First-principles data

## zincblende indium antimonide
r2SCAN results
remark: doubtful: it includes the strain energy of another functional's geometry
formation enthalpy: -0.24 eV per atom
measured: formation enthalpy = -30.5 kJ/mol

## Sb4Se3Te3 in P-1
PBEsol results
formation enthalpy: -0.18 eV per atom

## B4 magnesium selenide
PBEsol results
formation enthalpy: -1.22 eV per atom
measured: MgSe (phase not stated): formation enthalpy = -65.2 kcal/mol (298 K)

## orthorhombic ZrPbPBr in Pmn2_1, two-dimensional crystal, 1 ML
PBE+D3(BJ) results
formation enthalpy: -0.72 eV per atom

## CaIn2Si2 in P4mm
TPSS results
remark: doubtful: it includes the strain energy of another functional's geometry
formation enthalpy: 0.06 eV per atom

## monoclinic Sn3S4Se2 in C2/m
PBE+D3(BJ) results
formation enthalpy: -0.49 eV per atom

## orthorhombic bismuth selenoiodide (BiSeI) in Pnma
rev-vdW-DF2 results
formation enthalpy: -0.57 eV per atom
measured: formation enthalpy = -103 kJ/mol (at 298 K, by electromotive force measurements)

## monoclinic aluminum gallium nitride AlGa3N4 in Cm
LDA results
remark: doubtful: it includes the strain energy of another functional's geometry
formation enthalpy: -1.19 eV per atom

## orthorhombic Cr2PAs in Pmn2_1
PBEsol results
formation enthalpy: -0.41 eV per atom

## zinc-blende GaSb in F-43m
PBE results
remark: doubtful: it includes the strain energy of another functional's geometry
formation enthalpy: -0.15 eV per atom
measured: formation enthalpy = -44 kJ/mol (zincblende, 298 K)

## monoclinic antimony tribromide (SbBr3) in C2/m
PBEsol+D3(BJ) results
remark: doubtful: it includes the strain energy of another functional's geometry
formation enthalpy: -0.87 eV per atom
measured: SbBr3 (orthorhombic): formation enthalpy = -260 kJ/mol (293 K)

## orthorhombic zirconium titanium nickel silicide ZrTiNiSi3 in Amm2
RPBE results
remark: doubtful: it includes the strain energy of another functional's geometry
formation enthalpy: -0.49 eV per atom

## monoclinic Cd2As3P in C2
PET-OMat-S+D3(BJ) (machine-learned potential) results
formation enthalpy: 0.00 eV per atom

## TaNb3N4 in Pmm2
PBEsol results
remark: doubtful: it includes the strain energy of another functional's geometry
formation enthalpy: -1.37 eV per atom

## Li3In in Fm-3m
PBE results
formation enthalpy: -0.25 eV per atom

## rhombohedral CdZnSeTe in R3m
PBE+D4 results
remark: doubtful: it includes the strain energy of another functional's geometry
formation enthalpy: -0.41 eV per atom